Computed values

Q: What does HSE06@PBE give for InGaAl4N6 (P3m1)?
A: The calculated band gap Eg is 2.62 eV.

Task: estimate the LDA result for B4 magnesium oxide (on the lattice of ZnO).
Answer: calculated band gap Eg 3.86 eV
In the lab, unstrained MgO (rock-salt, Fm-3m) shows a band gap of 7.8 eV (approximate).

Q: What does TPSS give for cubic perovskite lead metastannate?
A: The calculated band gap Eg is 1.62 eV.
In the lab, PbSnO3 (Fd-3m) shows a band gap of 2.8 eV (powder, UV-vis diffuse reflectance).

Task: estimate the HSE06@PBE result for ZrSnSSe3 (P3m1).
Answer: calculated band gap Eg 1.35 eV

Task: estimate the r2SCAN result for CuAlTi2O6 (R3) (-1.5% biaxial strain in the (0001) plane).
Answer: calculated band gap Eg 1.12 eV

Q: What does HSE06@PBE give for MgSiSb2 (Pna21)?
A: The calculated band gap Eg is 1.23 eV.

Q: What does PBEsol give for antiperovskite MgCo3C?
A: The calculated band gap Eg is 0.00 eV.

Q: What does LDA give for Pd2NiGe2Si (P-4m2)?
A: The calculated band gap Eg is 0.00 eV.

Q: What does PBEsol give for SnGeSb4Se8 (Cm) (+3% biaxial strain in the (010) plane, other dimensions held)?
A: The calculated band gap Eg is 0.00 eV.

Q: What does PBE0@PBE give for InGa3O6 (Cm)?
A: The calculated band gap Eg is 3.61 eV.
When (In0.25Ga0.75)2O3 (alloy) is measured, the band gap is 4.55 eV (PLD film).

Task: estimate the rSCAN result for Sr2PbNbO6 (Fm-3m).
Answer: calculated band gap Eg 0.00 eV

Q: What does r2SCAN+D3(BJ) give for AgBiBr4 (P2/m) (at 1 GPa)?
A: The calculated band gap Eg is 1.65 eV.